DFT results

monoclinic Si18BC16N (No. 6) by HSE06 hybrid DFT → theoretical energy gap 0.45 eV
rhombohedral SnHfO3 (No. 148) by r2SCAN+rVV10 → formation energy from the elements -2.75 eV/atom
tetragonal PtNi2Ta (No. 139) by r2SCAN meta-GGA → volume per atom 13.3 Å^3/atom
monoclinic TiO2 (No. 12) by r2SCAN meta-GGA → formation energy from the elements -3.27 eV/atom; vs measured: TiO2 (P42/mnm): formation enthalpy = -943.9 kJ/mol (298 K, CODATA review of thermochemical data)
orthorhombic SrTeO3 (No. 58) by r2SCANh → magnetic moment 0.00 μB per atom
orthorhombic ScO2 (No. 71) by r2SCAN meta-GGA → magnetic moment 0.00 μB per atom
tetragonal Al3Co2Mn5V2 (No. 119), double counting: fixed, bands: r2scan, kelvin: 600 by r2SCAN+DMFT at 600 K with a fixed double counting → relative change in resistivity for a tenfold reduction in the assumed scattering rate 25 %, paramagnetic PF (DMFT, 600 K) 2.9 μW/(cm K²), electronic thermal conductivity κe in the paramagnetic state at 600 K from DMFT 5.2 W m⁻¹ K⁻¹
tetragonal Be4CuO5 (No. 131) by r2SCAN+U (remark: without LO-TO splitting) → top zone-centre optical mode 1065 cm⁻¹